DFT results

With AMSET without the carriers' screening of phonons (r2SCAN's bands fitted to HSE06's, with spin-orbit coupling), we obtain for In2MgS4 (space group Fd-3m) a mobility of electrons at 600 K by AMSET of 25 cm²/(V s), a peak power factor with electrons at 600 K by AMSET of 10.8 μW/(cm K²), a Seebeck coefficient with 10¹⁹ electrons per cm³ at 600 K by AMSET of -348 μV/K, a peak figure of merit with electrons at 600 K for an assumed lattice of 0.41, a mobility of electrons at 600 K by AMSET along the second-best axis of 25 cm²/(V s) and a rate at which polar phonons scatter electrons in the pure crystal at 600 K of 178.6 per ps.
Calculations on the (101) surface of BaSi6N8 (space group Imm2) with DFT-r2SCAN yield a surface energy of 2.16 J/m2.
With DFT-r2SCAN, we obtain for ordered ZnSe0.25S0.75 (space group R3m) a mean electron mass of 0.19 m_e.
With strained cells' levels (r2SCAN, without spin-orbit coupling), we obtain for ordered CdTe0.8S0.2 (space group R3m) a holes' deformation potential of 2.6 eV.
Calculations on Cu2InAlSe2S2 (space group P1) with DFT-r2SCAN yield an energy of formation of -0.72 eV/atom.
With DFT-r2SCAN, we obtain for famatinite-type Cu3SbSe4 a root-mean-square Fermi velocity of 3.37 10⁵ m/s, a plasma frequency along a of 1.90 eV, a plasma frequency along b of 1.90 eV and a plasma frequency along c of 1.48 eV.
With DFT-r2SCAN, we obtain for AlB2-type NbB2 (space group P6/mmm) a width of the hyperbolic range of photon energy of 0.00 eV, a chroma C* of 7, a lightness L* of 87, a redness a* of -4, a yellowness b* of 6 and a least plasma energy over polarisations of 8.53 eV.
With DFT-r2SCAN, we obtain for OsSm2LiO6 (space group P21/c) an energy of formation of -2.71 eV/atom.
Calculations on monoclinic LaBO3 with DFT-r2SCAN yield a volume of 12.8 Å³/atom. Measurements on it find a volume of 12.86 Å³/atom (diffraction).
With DFT-HSE06, we obtain for HfPrF7 (space group P21) a lattice thermal conductivity in its best direction at 300 K by the Boltzmann equation in HSE06 of 1.38 W/(m K).
With DFT-r2SCAN, we obtain for the (150) surface of SrSn4 (space group Cmcm) a work function of 3.66 eV.
Calculations on the (011) surface of Pd6Mg2P (space group Immm) with DFT-r2SCAN yield a work function of 4.89 eV.
Calculations on Hf3SnO8 (space group P1) with DFT-r2SCAN yield a net moment of 0.00 μB/atom.
With G₀W₀@r2SCAN (with r2SCAN's spin-orbit coupling added), we obtain for NbGa3Ca3Si2O14 (space group P321) a computed least direct gap by G0W0 with spin-orbit coupling of 6.35 eV and a computed excess of the least direct gap over the band gap by G0W0 with spin-orbit coupling of 0.05 eV.
With DFT-r2SCAN, we obtain for GeS2 (space group I-42d) a static permittivity of 8.0.
Calculations on InBaAs (space group Pnma) with r2SCAN+rVV10, harmonic yield a lowest optical phonon at Γ (negative if imaginary) by r2SCAN of 43 cm⁻¹, a highest phonon at Γ without the LO shift by r2SCAN of 202 cm⁻¹, a lowest phonon among the waves that double the cell (negative if imaginary) by r2SCAN of 31 cm⁻¹, a most imaginary phonon (negative, or 0 if there is none) by r2SCAN of 0 cm⁻¹, a top of the phonon spectrum by r2SCAN of 203 cm⁻¹ and a mean phonon frequency by r2SCAN of 106 cm⁻¹.
With DFT-r2SCAN, we obtain for Nd2IrAg (space group P21/m) a width of the hyperbolic range of photon energy of 0.00 eV, a chroma C* of 2, a lightness L* of 76, a redness a* of -1, a yellowness b* of -2 and a least plasma energy over polarisations of 3.39 eV.
Calculations on HfBa2S4 (space group I4/mmm) with DFT-r2SCAN yield an energy of formation of -2.24 eV/atom.
Calculations on PdK2As2 (space group Cmcm) with DFT-HSE06 yield a computed least direct gap of 1.69 eV, a density of 3.87 g/cm³ and an energy above competing phases of -94 meV/atom.
With DFT-r2SCAN, we obtain for In2AlN3 (space group Cmc21) (remark: without LO-TO splitting) a top optical phonon of 696 cm-1.
Calculations on the (103) surface of Ag2SrSi2 (space group I4/mmm) with DFT-r2SCAN yield a surface energy of 1.01 J/m2.
Calculations on HfAs (space group P63/mmc) with r2SCAN, intrinsic part, bands filled at 300 K yield a spin Hall conductivity in r2SCAN with the spin along its own flow of 89 ħ/e S/cm and a spin Hall conductivity in r2SCAN of -328 ħ/e S/cm.
Calculations on the (100) surface of LaRhIn5 (space group P4/mmm) with DFT-r2SCAN yield a surface energy of 0.94 J/m2.
Calculations on Sc4Bi3Se (space group P4/mmm) (element: Se) with r2SCAN+rVV10, harmonic yield a lowest optical phonon at Γ (negative if imaginary) by r2SCAN of 42 cm⁻¹, a highest phonon at Γ without the LO shift by r2SCAN of 239 cm⁻¹, a lowest phonon among the waves that double the cell (negative if imaginary) by r2SCAN of 25 cm⁻¹, a most imaginary phonon (negative, or 0 if there is none) by r2SCAN of 0 cm⁻¹, a top of the phonon spectrum by r2SCAN of 254 cm⁻¹ and a mean phonon frequency by r2SCAN of 135 cm⁻¹.